Computed values

Compound	Symmetry	System	Theory	Remark	Result	expt.
full-Heusler Ni2TiSn(110) surface	-	-	DFT (r2SCAN)	on (110), next to Ni and Ti	dissociative chemisorption energy of NH3 with fragments on neighbouring sites at the r²SCAN level -2.05 eV	-
CuHgInTe3	C2221	(310) surface	r2SCAN+rVV10	-	surface energy per unit area 0.40 J/m^2	-
full-Heusler MgPd2Sb	-	-	r2SCAN+rVV10	-	calculated VBM–CBM gap 0.00 eV	-
Mn3Co4Ge	Im-3m	elements: metals	DFT (r2SCAN)	-	E_form of the lowest-energy stoichiometric antisite pair -0.06 eV	-
CaLaFeCrO6	Pc	-	DFT (r2SCAN)	-	average volume per atom 11.3 A^3/atom	-
SrSiO3	P-1	-	r2SCAN+rVV10	-	bulk modulus B 76 GPa	SrSiO3 (Pm-3m): bulk modulus = 211 GPa (diamond-anvil cell P-V data)
CaBe2P2	P-3m1	-	DFT (r2SCAN)	-	average volume per atom 16.0 A^3/atom	-
In5SnSb3Te	P1	(03-1) surface	DFT (r2SCAN)	on the second side of (03−1), C next to In, H to Sb	dissociative chemisorption energy of CH4 with fragments on neighbouring sites at the r²SCAN level 1.05 eV	-